Bi3Ru3O11 (Pn-3): calculated and measured properties

Volume. Calculations give 11.87 Å³/atom with DFT (r2SCAN). Experiment gives 11.84 Å³/atom (diffraction).

Density. Calculations give 9.1 g/cm³ with DFT (r2SCAN). Experiment gives 8.8 g/cm³ (Bi3GaSb2O11 type, directly measured, not X-ray density).